Computed values

r²SCAN+rVV10 run on GdNiZnGa3 [Cmcm] finished: calculated density = 8.22 g cm⁻³, E_hull (compound itself excluded from the hull) = 8 meV/atom, cohesive energy (E_coh) = 3.88 eV/atom, density of states at the Fermi level = 0.25 per eV per atom
r2SCAN run on Ti4Be3Si3 [P21/m] finished: bulk modulus = 139 GPa
r²SCAN+U run on NiTa2O6 [P2_1/c] finished: calculated density = 8.37 g cm⁻³, E_hull (compound itself excluded from the hull) = 16 meV/atom
r2SCAN run on CuFeSe2 [P-42m] finished: calculated density = 5.52 g cm⁻³, cohesive energy (E_coh) = 3.77 eV/atom [lab value: CuFeSe2 (eskebornite, Pm-3m): density = 5.35 g/cm³ (directly measured)]
r2SCAN run on LiCuF4 [P2_12_12] finished: maximum local magnetic moment = 1.16 μ_B, magnetic polarization J = 0.00 T, FM stabilisation energy against the most favourable competing order = -84 meV per magnetic atom
r²SCAN+rVV10 run on Na2CaBi2O5 [P1] finished: enthalpy of formation = -1.85 eV/atom
r2SCAN run on RhSbO4 [Pnc2] finished: net magnetization = 0.00 μ_B/atom
PBEsol run on LaPdO3 [R-3] finished: bandwidth W of the frontier d manifold = 1.23 eV, largest hopping integral in the frontier d bands = 0.243 eV, on-site energy spread within the frontier d manifold = 0.00 eV
HSE06 run on Li2Ba3Cd2S6 [R-3m] finished: calculated E_gap = 2.99 eV
HSEsol run on CsAlI4 [Pnna] finished: net magnetization = 0.00 μ_B/atom
r2SCAN run on Mn3PtB2 [Amm2] finished: calculated density = 9.36 g cm⁻³, E_hull (compound itself excluded from the hull) = 583 meV/atom, cohesive energy (E_coh) = 4.61 eV/atom, density of states at the Fermi level = 0.52 per eV per atom
r²SCAN+U run on CsCl-type MnO finished: atomic volume = 10.1 A^3/atom [lab value: MnO (Fm-3m): volume = 10.97 Å³/atom (diffraction)]